{"compound": "HgTe", "space_group": "#216", "experiment": "volume = 34.01 Å³/atom (diffraction)", "method": "DFT (PBE)", "V/N [Å³/atom]": 37.0}